compound	space group	theory	remark	result	expt.
LiMoN2	R3m, rhombohedral	r2SCAN meta-GGA	the magnetic order is undecided	largest site-resolved magnetic moment 0.12 Bohr magnetons; saturation magnetic polarisation Js 0.09 T; Fermi-level spin polarization magnitude 32 %; energy change from FM to the most stable non-FM ordering 2 meV per magnetic atom	-
CaMg2N2	P-3m1	vdW-DF3-opt2	-	net magnetization 0.00 μB/atom	-
MgGa	Pmma, orthorhombic	r2SCAN meta-GGA	-	V/N 18.5 Å³ per atom	MgGa (I41/a): volume 19.16 Å³/atom (diffraction)
NbOBr2 (niobium oxide dibromide)	C2, monoclinic	r2SCAN+D4	-	crystal density 4.79 g cm⁻³; energy above the convex hull of competing phases -43 meV/atom	-
ScIrSb	Pnma, orthorhombic	r2SCAN meta-GGA	-	integrated solar absorptance A_sol of an optically flat surface 50 %; plasmonic figure of merit −ε′/ε″ at 633 nm 0.00; reflectance at 633 nm 39 %	-
LiBiO2	Ibam, orthorhombic	r2SCAN meta-GGA	-	net magnetization 0.00 μB/atom	-
Hf3Zr3ReBi2	P-62m	r2SCAN meta-GGA	-	computed Eg 0.00 eV	-
Zn2SeCl2	I-4m2, tetragonal	r2SCAN+D4	-	formation energy per atom -1.17 eV/atom	-
B4SeS3	P3m1, trigonal	r2SCAN meta-GGA	-	V/N 15.2 Å³ per atom	-
MgPdGa	Pnma, orthorhombic	r2SCAN meta-GGA	-	V/N 16.5 Å³ per atom	-
VCuBe4	P-3m1, trigonal	DFT-LDA	-	net magnetization 0.00 μB/atom	-
SrBeSi	P-6m2	linear response in PBEsol	-	electron-phonon coupling constant λ 0.37	-